DFT results

compound	symmetry	system	method	remark	result	measured
Al2AsGa3N4	No. 8	-	r2SCAN meta-GGA	-	computed electronic band gap 0.00 eV	-
BiCa3N	No. 194	in the Ca3NSb lattice	r²SCAN50	-	computed electronic band gap 3.05 eV	-
AlH6LiRb2	No. 164	-	PBEsol+D3(BJ)	-	mh* (harmonic average over directions) 0.480 m₀	-
In2Ga3As3Bi2	R3m	-	DFT (PBEsol)	-	mean atomic volume 28.4 Å^3/atom	-
F6MnPb	No. 2	in the MnSnF6 lattice	HISS	-	computed electronic band gap 4.63 eV	-
Al2Si2S3O3	P1	-	vdW-DF3-opt1	-	mean atomic volume 14.4 Å^3/atom	-
AlAs3In3Sb	No. 6	-	HSE06 hybrid DFT	-	computed electronic band gap 0.30 eV	-
BaGaScTe4	No. 111	-	r2SCAN meta-GGA	-	me* 0.79 m₀	-
CaCrF6In	No. 149	-	BLYP	-	maximum atom-resolved spin moment 2.794 μB	-
AsBi3Ga3In	No. 38	biaxial ε∥ = +0.5%, (001) plane	DFT-LDA	-	mean atomic volume 29.8 Å^3/atom	-
In2Pd3S2	No. 166	-	HSE06 hybrid DFT	-	computed electronic band gap 0.00 eV	-
BiLa2O2PPd2	No. 99	-	DFT (PBEsol)	-	mean atomic volume 19.1 Å^3/atom	-
NaCuSe	Cmcm	at 4 GPa	r2SCAN meta-GGA	-	mean atomic volume 19.2 Å^3/atom	NaCuSe (P4/nmm) at ambient pressure: volume 19.11 Å³/atom (diffraction)
Cu2LaLuO2Se2	No. 99	under uniaxial strain of -2.4% in the [100] direction, other dimensions fixed	DFT (PBEsol)	without LO-TO splitting	highest optical phonon frequency at Γ 510 cm-1	-
R-Nb2O5	C2/m	+3.6% shear strain between [010] and [001]	DFT (PBEsol)	-	static dielectric constant ε0 24.8	unstrained Nb2O5 (amorphous): static permittivity 40
AuBaGeIn2	No. 107	-	r²SCAN+D3(BJ)	-	heat of formation -0.61 eV/atom	-
rock-salt ZrN	Fm-3m	-3% biaxial strain in the (111) plane	TM	-	mean atomic volume 11.6 Å^3/atom	unstrained ZrN (Fm-3m): volume 11.99 Å³/atom (diffraction)
PtCuAgSb	F-43m	-	SevenNet-0 (machine-learned potential)	-	mean atomic volume 17.2 Å^3/atom	-
cubic perovskite BaNbO3	Pm-3m	at 15 GPa	PBEsol+SOC	-	computed electronic band gap 0.00 eV	-
Cd2HgZnTe4	Cm	-	DFT-LDA	doubtful: it includes the strain energy of another functional's geometry	heat of formation -0.27 eV/atom	-
GeMgO8Sb2	No. 12	-	DFT (PBEsol)	doubtful	mean high-frequency relative permittivity 4.360; zero-frequency electronic refractive index (directional average) 2.088	-
GePdZr2	No. 123	-	r2SCAN meta-GGA	-	heat of formation -0.58 eV/atom	-
CaSiZn	No. 194	-	HISS	-	mean atomic volume 21.3 Å^3/atom	-
C2Sc2W	No. 15	-	DFT (PBEsol)	-	electrical resistivity at 300 K 31.8 μΩ-cm	-